Simulation summary

GGA-PBEsol run on Mg5ZnSe3Te3 in #156, +1.5% biaxial strain in the (11-20) plane finished: volume = 29 Å³/atom
GGA-PBEsol run on La2AlLuO6 (lanthanum aluminum lutetium oxide) in #6 finished: volume = 16 Å³/atom
PET-OMat-S (machine-learned potential) run on chalcopyrite cadmium silicon arsenide in #122 finished: volume = 25 Å³/atom
GGA-PBEsol run on intermetallic Y2Ag2Ga3 in #12 finished: volume = 20 Å³/atom
Stillinger-Weber (force field) run on Hg3S2Se in #115 finished: volume = 26 Å³/atom
PET-OMAD-S (machine-learned potential) run on ordered Ti3Al0.5In0.5N in #123 finished: volume = 14 Å³/atom
MACE-MPA-0 (machine-learned potential) run on Sn3Ge2Si in #156, -1.5% biaxial strain in the (0001) plane finished: volume = 28 Å³/atom
SOGGA run on MnFe2MgN (manganese iron magnesium nitride) in #123, -1% biaxial strain in the (001) plane finished: volume = 10 Å³/atom
GGA-PBEsol run on Hf2Nb3Te4 in Cm finished: volume = 22 Å³/atom
PET-OMAD-S (machine-learned potential) run on Ga4NP2As in #156, P3m1 order with 30% unlike pairs finished: volume = 18 Å³/atom
GGA-PBEsol run on NaNCO in #160, +1.2% biaxial strain in the (0001) plane finished: volume = 14 Å³/atom; vs experimental value: unstrained NaNCO (R3m): volume 13.93 Å³/atom (diffraction)
GGA-PBEsol run on intermetallic MnFe2In3 in #123 (remark: not the ground state) finished: volume = 16 Å³/atom
MACE-MPA-0 (machine-learned potential) run on intermetallic FeCoNi4 in #47 finished: volume = 11 Å³/atom
GGA-PBEsol run on CdO in Fm-3m finished: volume = 13 Å³/atom; vs experimental value: volume 12.95 Å³/atom (diffraction)
rVV10 run on VCrCl4I2 in #12 (remark: not the ground state) finished: volume = 28 Å³/atom
HSE run on intermetallic Ba2CuPd3Zn4 in #21, +1% uniaxial strain along [100] finished: volume = 22 Å³/atom
r²SCAN+D3(BJ)-ATM run on C5H4N2O2 in #11 finished: volume = 10 Å³/atom; vs experimental value: volume 10.17 Å³/atom (293 K, diffraction)
r²SCAN+D3(BJ) run on CaSbSe3 in #148 finished: volume = 30 Å³/atom
r²SCAN run on Y6NiGe2 (yttrium nickel germanide) in #189, -2% biaxial strain in the (10-10) plane finished: volume = 25 Å³/atom
SevenNet-l3i5 (machine-learned potential) run on Ba4Hf3SnO12 (barium hafnium tin oxide) in #123 finished: volume = 15 Å³/atom
SCAN run on intermetallic Ir8Ni in #139 finished: volume = 13 Å³/atom
GGA-PBEsol run on Sr2Si3 in Cmcm, +1.2% biaxial strain in the (001) plane finished: volume = 24 Å³/atom
r²SCAN run on Mn2Au5Si (manganese gold silicide) in #55 finished: volume = 17 Å³/atom
HSE06+D3 run on C4Cl3CoO4Si in #146, +1.5% uniaxial strain along [11-20] finished: volume = 20 Å³/atom